DFT results

Ti4PAsBiSb in P2/m, no. 10, -3% (001) biaxial strain by HISS+SOC -> calculated band gap 0.00 eV
RuPt2Au in P4/mmm, no. 123 by WC -> calculated band gap 0.00 eV
B20 PtAl in P213, +3.6% uniaxial strain along [111] by HSE06 -> calculated band gap 0.00 eV; vs experiment: unstrained PtAl (cubic chiral B20 (FeSi type), P213): band gap 0 eV (metallic, no gap)
KNa2TlBrCl3 in Pm, no. 6, +3% (001) biaxial strain, out-of-plane dimension fixed by LDA -> calculated band gap 3.40 eV
Ba4CaS5 in R-3m, no. 166 by r²SCANh -> calculated band gap 3.07 eV
beta-Ga2O3 in C2/m, no. 12 by HSE06 -> calculated band gap 4.20 eV; vs experiment: band gap 4.9 eV (bulk)
KInSe2 in P-3m1, no. 164 by DD-r²SCANH -> calculated band gap 2.54 eV; vs experiment: KInSe2 (C2/c): optical gap 2.71 eV (at an unstated temperature, from a Tauc plot of absorption, on a film)
AlSnO3 in P-31m by DSH+SOC -> calculated band gap 4.74 eV
Hf4CuC2S in P-6m2, no. 187 by HSE06 -> calculated band gap 0.00 eV
TlInZnSiTe4 in I222, +0.5% uniaxial strain along [100] by HISS -> calculated band gap 0.68 eV
ZrCoNi4 in F-43m, no. 216, under 2.5 GPa by LDA (VWN) -> calculated band gap 0.00 eV
LaYAl2 in Amm2 by r2SCAN -> calculated band gap 0.00 eV
rock-salt ScSe, +1% (001) biaxial strain by GW (G0W0 from PBEsol) -> calculated band gap 0.00 eV
Zr4RhCu in Cmmm, no. 65 by PBEsol -> calculated band gap 0.00 eV
In7N3As3Sb in Imm2, -2.4% uniaxial strain along [001], other dimensions held by HSE06 -> calculated band gap 0.00 eV
HfZrTiTe5S in P1, no. 1 by HSE06+D3(BJ) -> calculated band gap 0.00 eV
Ti2Ag in I4/mmm, no. 139, uniaxial [100] strain of -2% by GAM -> calculated band gap 0.00 eV
Hf2PSe2 in R-3m, no. 166 by r²SCAN+D3(BJ) -> calculated band gap 0.00 eV
B5N3PAs in Imm2, no. 44, under +0.75% shear between [001] and [100] by r²SCAN+SOC -> calculated band gap 0.70 eV
V4AlMo3 in Fmmm, no. 69 by HSE06 -> calculated band gap 0.00 eV
wurtzite InAs, uniaxial [0001] strain of -1.6% by rev-vdW-DF2 -> calculated band gap 0.00 eV; vs experiment: InAs (wurtzite, P63mc): band gap 0.48 eV (nanostructure, 10 K, polarized photocurrent spectroscopy)
Pb2Cd2SeSTe2 in Pm, no. 6 by DD-RSH-CAM+SOC -> calculated band gap 0.52 eV
ZnCd5S2Te4 in P3m1, no. 156 by HSE06 -> calculated band gap 1.06 eV
Hg2Cd4SeTe5 in P3m1, no. 156 by B3PW91 -> calculated band gap 0.73 eV
Al2SSe2 in I4_1md, no. 109, in the Ga2SSe2 lattice by PBEsol -> calculated band gap 2.50 eV
CsKH4N2 in Pm by optB88-vdW -> calculated band gap 1.86 eV
ZrMg2Ga in I4/mmm, on the lattice of ZrIn2Ga by HSEsol -> calculated band gap 0.00 eV
Cu3Rh2Pt in P3m1, no. 156, in the Ru3Rh2Pt lattice by HSE06 -> calculated band gap 0.00 eV
WMo2S4Te2 in Cm, no. 8, uniaxial [010] strain of +2% by HSE06+D3(BJ) -> calculated band gap 1.18 eV
MgZr2Rh in P4mm, no. 99, under 3 GPa by HISS -> calculated band gap 0.00 eV
V6B3C in Amm2, no. 38, in the Mo6B3C lattice by HSE12 -> calculated band gap 0.00 eV
Pt3Al in P-6m2, no. 187, in the Au3Al lattice by r²SCAN-L -> calculated band gap 0.00 eV